DFT results

Crystal  Symmetry  Case  measured  Theory  Calculated direct gap E$_g$,dir [eV]
Ba2YNbO6  Fm-3m  +1% biaxial strain in the (111) plane, other dimensions held  unstrained Ba2YNbO6 (Fm-3m): band gap 3.8 eV (powder, diffuse reflectance)  DFT-LDA  2.853
Ca$_4$BiSbO  I4mm  -  -  MS2  1.307